DFT results

Tl3Al3P3SbAs2 (P31m), at 2 GPa | B3LYP | calculated energy band gap 1.2 eV
tetragonal silver tetraiodomercurate, (001) plane strained biaxially by +1.2% | HSE06@PBE | calculated energy band gap 2.2 eV [observed: Ag2HgI4 (I-4): band gap = 2.45 eV (nanostructure, diffuse reflectance)]
CdZnTe2 (R3m) | revTPSS | calculated energy band gap 0.9 eV
ordered W0.75Mo0.25S2 (Imm2), (010) plane strained biaxially by -2% | r2SCAN meta-GGA | calculated energy band gap 1.0 eV [observed: W0.75Mo0.25S2 (alloy, P63/mmc): band gap = 2.27 eV (1 layer, 300 K, scanning tunnelling spectroscopy)]
cubic strontium titanate (Pm-3m) | TPSS | calculated energy band gap 1.9 eV [observed: band gap = 3.25 eV (perovskite, ellipsometry)]
GeSi6C7 (R3m) | rev-vdW-DF2 | calculated energy band gap 0.0 eV
Nb2CN (R-3m), (10-10) plane strained biaxially by +1% | WC | calculated energy band gap 0.0 eV
Zn2Pb3MgTe6 (P3m1) | HSEsol | calculated energy band gap 0.8 eV
YInGa2O6 (P-3m1), +3% biaxial strain in the (0001) plane | DFT (PBE) | calculated energy band gap 1.9 eV
Pb2AlNbO6 (P4/mmm) | HSE06@PBE | calculated energy band gap 2.5 eV
ZnCdSi2O6 (Cm), -1.5% biaxial strain in the (010) plane | PBE+D3 | calculated energy band gap 1.7 eV
In2AlBSb4 (Cm) | DFT (PBEsol) | calculated energy band gap 0.0 eV
Pb3ZrTi2O9 (Cmmm) | HSE06 hybrid DFT | calculated energy band gap 3.3 eV
ordered In0.5Ga0.5P (P-4m2) | DFT-LDA | calculated energy band gap 0.9 eV [observed: In0.5Ga0.5P (alloy, F-43m): band gap = 1.9 eV (295 K)]
scandium niobate (ScNbO4) (P-4m2), at 6 gigapascals | GW (G0W0@PBE) | calculated energy band gap 2.9 eV [observed: ScNbO4 (monoclinic wolframite-type, P2/c) at ambient pressure: band gap = 4.8 eV (powder, UV-vis diffuse reflectance)]
MgSnSb2 (R3m) | HSE06 hybrid DFT | calculated energy band gap 0.0 eV
kesterite CNTSe, (110) plane strained biaxially by +0.5% | DFT (PBE) | calculated energy band gap 0.0 eV [observed: unstrained Cu2NiSnSe4 (I-4): band gap = 1.1 eV (powder, diffuse reflectance)]
nitratine (NaNO3) (R-3c) | HSE06@PBE | calculated energy band gap 5.2 eV
ordered Hf0.5Zr0.5O2 (P21/m) | DFT (PBE) | calculated energy band gap 4.3 eV
4H-SiC (P63mc), +3% uniaxial strain along [0001] | DFT (PBEsol) | calculated energy band gap 1.9 eV [observed: unstrained SiC (4H, P63mc): band gap = 3.3 eV (approximate)]
Y8O8STe3 (P4/mmm), at 2 gigapascals | DFT (PBE) | calculated energy band gap 1.1 eV
Al2GaPAs2 (P3m1) | HSE06 hybrid DFT | calculated energy band gap 2.0 eV
AuCuSn2 (P-3m1), -1.5% uniaxial strain along [0001] | LAK | calculated energy band gap 0.0 eV
AlSc5N6 (P3m1), lattice parameters set to Ga5AlN6 values | HSE06+D3(BJ)-ATM | calculated energy band gap 4.0 eV
ordered Ga0.5Al0.5N (P3m1) | PBEsol+D3(BJ) | calculated energy band gap 2.9 eV
MoTiSeS (P3m1) | DFT-LDA | calculated energy band gap 0.0 eV
ordered W0.25Mo0.75Te2 (Pmm2), (010) plane strained biaxially by +0.8% | DFT (PBE) | calculated energy band gap 0.7 eV
CdMnPI (Cm), +2% biaxial strain in the (001) plane | DFT (PBEsol) | calculated energy band gap 0.0 eV
Ga7As6Sb (R3m) | HSE06+D4 | calculated energy band gap 0.5 eV
Mg2ZnO3 (P-3m1), +0.8% uniaxial strain along [0001] | HSE06@PBE | calculated energy band gap 4.9 eV
Ga8CuY2 (P4/mmm), uniaxially strained by +0.5% along [100] | DFT-LDA | calculated energy band gap 0.0 eV
Bi3AsSe3Te3, two-dimensional (2D) nanosheet | DFT (PBE) | calculated energy band gap 0.7 eV